Simulation summary

AuZnIn2 (P6_3/mmc, No. 194) was studied in LDA, where its density of states within about 0.2 eV of the Fermi energy equals 0.353 states/eV per atom.
Within MS-B86bl, ScZrRuIr (F-43m, No. 216) (remark: doubtful) is found to have a Fermi-surface average of vF of 3.649 10⁵ m/s.
PbHg3S4 (I-42m) was studied in PBEsol, where its volume equals 27 Å³ per atom.
Hf2NbTiN4 (Pmm2, No. 25) was studied in HSE06 (remark: doubtful: it includes the strain energy of another functional's geometry), where its formation energy equals -1.6 eV atom⁻¹.
RbNa4AuP2 (R-3m, No. 166) was studied in PBEsol, where its calculated band gap equals 0.5 eV.
Within PET-MAD-S 1.6 (machine-learned potential), Zr2V2SnGe (Imma, No. 74) is found to have a volume of 18 Å³ per atom.
Ta10PdPt (C2/m, No. 12) was studied in PET-OMAD-S (machine-learned potential), where its formation energy equals -0.2 eV atom⁻¹.
Mg2GaPN4 (Pmn2_1, No. 31) (ε_biax = +1.6% in the (001) plane) was studied in r2SCAN, where its longest N–neighbour distance in the first coordination sphere equals 1.690 angstrom and its out-of-plane strain ε⊥ for the (001) orientation equals -0.938 %.
Within rSCAN, NaMgBi (F-43m, No. 216) is found to have a volume of 30 Å³ per atom.
Within LDA, SrAl2S4 (I422, No. 97) (ε_biax = +0.8% in the (110) plane) is found to have a volume of 22 Å³ per atom.
In experiments on unstrained AlAs (F-43m), the smallest direct gap is 3.02 eV (at room temperature). Within LDA, zinc-blende AlAs (F-43m, No. 216) (ε_biax = +0.75% in the (001) plane) is found to have a calculated minimum vertical band gap of 1.866 eV.
Zr4PdAg (Cmmm, No. 65) was studied in WC, where its density of states within about 0.2 eV of the Fermi energy equals 0.558 states/eV per atom.
Within HSE06, Rb2AuI (Fm-3m, No. 225) is found to have a calculated band gap of 3.3 eV.
Ag2Au3Zn (P4/mmm, No. 123) was studied in LDA, where its density of states within about 0.2 eV of the Fermi energy equals 0.263 states/eV per atom.
Within r2SCAN, LaFeSb2 (P4/nmm, No. 129) (remark: not the ground state; doubtful) is found to have a ρ of 7.479 g/cc, an average nearest-neighbor distance ⟨dNN⟩ of 2.861 angstrom, a cell parameter a of 4.362 angstrom, a unit cell dimension c of 10.23 angstrom and a Fe-site bond length averaged over the 4 nearest neighbours of 2.525 angstrom.
Within r2SCAN, CaNi3Al2 (P6/mmm, No. 191) (pressure: 8 GPa) is found to have a volume of 14 Å³ per atom.
CoNi3Si8 (Pm-3m, No. 221) (-2.25% [110] uniaxial strain, lateral dimensions fixed) was studied in r2SCAN, where its density of states within about 0.4 eV of the Fermi energy equals 0.132 states/eV per atom, its energy relative to the unstrained structure equals 6.340 meV atom⁻¹ and its axial stress under uniaxial loading (tensile positive) equals -7.401 GPa.
Fr2Cu2TiTe4 (C222, No. 21) was studied in PBEsol, where its formation energy equals -0.7 eV atom⁻¹.
Hg4Zn3Se2Te5 (R3m, No. 160) (ε_biax = +1.6% in the (11-20) plane) was studied in r2SCAN, where its calculated band gap equals 0.0 eV.
Within optB88-vdW, Fe2CoIr6 (P-31m, No. 162) (ε_biax = +4.5% in the (0001) plane) is found to have a total magnetic moment per atom of 0.8 μ_B/atom.
KRbHgTe (F-43m, No. 216) was studied in HSE06+BSE, where its 50th-percentile optical transition energy equals 2.593 eV.
SrPtAgGe2 (I-4m2, No. 119) was studied in PBEsol+SOC, where its density of states within about 0.2 eV of the Fermi energy equals 0.486 states/eV per atom.
Na2SiSeO6 (R3, No. 146) was studied in HSE06, where its calculated minimum vertical band gap equals 5.308 eV.
Within r2SCAN+D3(BJ), CdHg2S2Se (Cmc2_1, No. 36) is found to have a formation energy of -0.4 eV atom⁻¹.